Computed values

[GGA-PBEsol] beta-quartz germania: average volume per atom = 16.4 A^3/atom; vs experiment: GeO2 (P42/mnm): volume 9.23 Å³/atom (diffraction)
[LDA] VTiO4 (Cmmm): average volume per atom = 9.7 A^3/atom
[RPBE] Al2ScYO6 (R32): average volume per atom = 10.3 A^3/atom
[GGA-PBEsol] Pb5S3Se2 (R-3m): average volume per atom = 26.7 A^3/atom
[PET-MAD-S 1.6+D3(BJ) (machine-learned potential)] TiBr3Cl (P2): average volume per atom = 28.5 A^3/atom
[r²SCAN] Cd5SeTe4 (Cm): average volume per atom = 33.9 A^3/atom
[PET-OMAD-S (machine-learned potential)] La3TeS2 (I4/mmm): average volume per atom = 27.4 A^3/atom
[GGA-PBEsol] Ca3MgF8 (Pm-3m): average volume per atom = 12.5 A^3/atom